According to r2SCAN+rVV10, BaNiGe [No. 62] has a magnetic moment of 0.00 μB per atom.
According to r²SCAN, Fe₃CoGa [No. 166] has a computed energy band gap of 0.00 eV.
According to r2SCAN+rVV10, Sb4O5Cl2 [P21/c] (remark: with a line 67% as strong at 144 cm⁻¹) has a position of the strongest Raman peak between 120 and 400 cm⁻¹ of 270 cm^-1.
According to r²SCAN, Sc5In2O2 [Imma] has an atomic volume of 19.1 Å³/atom.
According to r2SCAN+rVV10, Ba2PbCeO6 [R-3] has an atomic volume of 16.3 Å³/atom.
According to Boltzmann equation in r2SCAN+rVV10, with Cd's mass set to 65.4, CdZn₄Te₅ [No. 119] (temperature: 300, mass of: Cd, mass: 65.4) has a Tr(κph)/3 at T = 300 K from the phonon Boltzmann equation at the r2SCAN level, with one atomic species assigned a different mass of 8.50 W/m·K, a phonon thermal conductivity κph in the highest-κ direction at 300 K, from the Boltzmann equation with r2SCAN and a modified mass for one element of 9.60 W/m·K, a smallest principal component of the lattice thermal conductivity tensor at 300 K from the Boltzmann transport equation with r²SCAN and a modified mass for one element of 6.31 W/m·K, a ratio of maximum to minimum directional lattice thermal conductivity at 300 K from the Boltzmann transport equation with r2SCAN and an altered atomic mass for one element of 1.52, a mean phonon thermal conductivity of the isotopically pure crystal at 300 K from the Boltzmann transport equation in r2SCAN, with the mass of one element altered of 8.71 W/m·K and an average phonon linewidth-to-frequency ratio at 300 K from the r2SCAN Boltzmann transport equation with the mass of one element modified of 1.19 %.
At the r²SCAN level, L12 ScGa₃ shows a r2SCAN electron-phonon resistivity at 300 K in the lowest-resistivity direction, including any SOC correction of 12.63 uOhm cm.
At the r2SCAN+rVV10 with independent particles and HSE06's gap, at long wavelengths level, chalcopyrite MgSnAs₂ [No. 122] shows a Δn(ω→0) in the IPA of 0.044 and a static refractive index in the independent-particle approximation of 3.09.
According to r²SCAN, TiTaC2 [I41/amd] has a formation energy per atom of -0.91 eV atom⁻¹.
According to r²SCAN, TaIBr₄ [No. 2] has an atomic volume of 36.0 Å³/atom.
At the r²SCAN level, the (1 0 0) Ge₃Te₄ surface [No. 12] shows an electron work function of 4.75 eV.
According to r2SCAN+rVV10, the (1 1 2) AgMg₂GaS₄ surface [No. 121] has a surface formation energy of 0.87 J m⁻².
According to r²SCAN, Pr4SiSe3 [I4/mmm] (remark: 4f moments left out) has a magnetic moment of 0.00 μB per atom.
According to r²SCAN, monoclinic magnesium wolframate has a clamped-ion dielectric permittivity ε(∞) of 4.10, a wavenumber of the softest optical phonon of 98 cm^-1 and a maximum zone-center phonon frequency with LO-TO splitting of 924 cm^-1.
At the r²SCAN level, Cu₂CdGeSe₂S₂ [No. 31] shows a formation energy per atom of -0.46 eV atom⁻¹.
At the HSE level, LaSc3Te6 [C2] shows an atomic volume of 33.3 Å³/atom.
At the HSE level, ZrAl₄C₄ [No. 164] shows an αV/3 (300 K, full QHA, HSE06) of 6.2 ppm/K and a fraction of the positive expansion contribution compensated by NTE modes (mode Grüneisen parameter γi < 0) at 300 K, calculated with HSE06 of 0.00 %.
At the r²SCAN level, the (041) surface of Gd2Ni2In [Cmmm] shows an electron work function of 3.44 eV.
At the r²SCAN level, LiTiIrAl [No. 216] shows a magnetic moment of 0.16 μB per atom.
According to r2SCAN+DMFT at 600 K with a fixed double counting, FeRu₈ [No. 139] has a relative change in resistivity for a tenfold reduction in the assumed scattering rate of 54 %.
According to r²SCAN, body-centered cubic elemental tantalum (spin-unpolarized) has a computed energy band gap of 0.00 eV. Experiment gives Ta (Im-3m) a band gap of 0 eV (a metal, no gap).
At the HSE level, BaY2O4 [Pnma] (temperature: 300) shows a HSE06 κph(300 K) along the crystallographic c axis from the Peierls–Boltzmann equation of 3.09 W/m·K. Experiment gives it a thermal conductivity of 3.1 W/(m K) (orthorhombic, 298 K).
According to r2SCAN, from the Fermi surface, FeSi-type rhenium monosilicide has a mean free-carrier plasma frequency ωpl of 3.66 eV.
According to DD-r2SCANH, TmYO₃ [No. 5] (remark: 4f levels left out) has a computed energy band gap of 6.87 eV.